We ran hybrid DFT (HSE06) on the barium tin sulfide Ba3SnS4 in Pmm2 (pressure: 8 GPa) and found that its calculated smallest direct gap is 1.784 eV.

We ran PET-OMAD-S (machine-learned potential) on Hf2SiGeO8 in I-4m2 and found that its volume is 11.1 Å³ per atom.

When CrB in Cmcm (+2.25% shear strain between [001] and [010]) is calculated with DFT (LDA) (remark: without LO-TO splitting), the top optical phonon is 853 cm⁻¹.

We ran DFT (r2SCAN) on Na2InBiIBr5 in P1 and found that its lowest optical phonon at the zone centre (negative if imaginary) is 32.60 cm⁻¹, its mean electronic relative permittivity is 4.186 and its long-wavelength refractive index (mean over directions) is 2.046.

When HgAgNaSiSeTe3 in P1 is calculated with M06-HF, the calculated band gap is 5.78 eV.

We ran DFT (r2SCAN) on Tl3AsO4 in P6_3 and found that its volume is 21.5 Å³ per atom.

We ran DFT (LDA) on Ta2WTi in F-43m and found that its calculated band gap is 0.00 eV.

We ran DFT (LDA) on Sn3Pb2Si3 in Amm2 (at 2 GPa) and found that its density of states within about 0.2 eV of the Fermi level is 0.130 states/eV per atom.

In experiments on RhLiO2 (R-3m), a = 3.018, c = 14.2 Å (powder). We ran DFT-PBEsol on layered RhLiO2 and found that its lattice constant a is 3.047 Å, its lattice constant c is 13.89 Å, its density is 6.326 g/cm³ and its mean distance to the nearest neighbour is 2.079 Å.

We ran rVV10 on Zr3S4Te2 in P-3m1 (remark: without LO-TO splitting) and found that its top optical phonon is 305 cm⁻¹.

When In2B5P3As4 in R3m is calculated with DFT (LDA), the volume is 15.6 Å³ per atom.

We ran optB88-vdW on the ruthenium palladium phosphide RuPdP in F-43m and found that its volume is 14.9 Å³ per atom.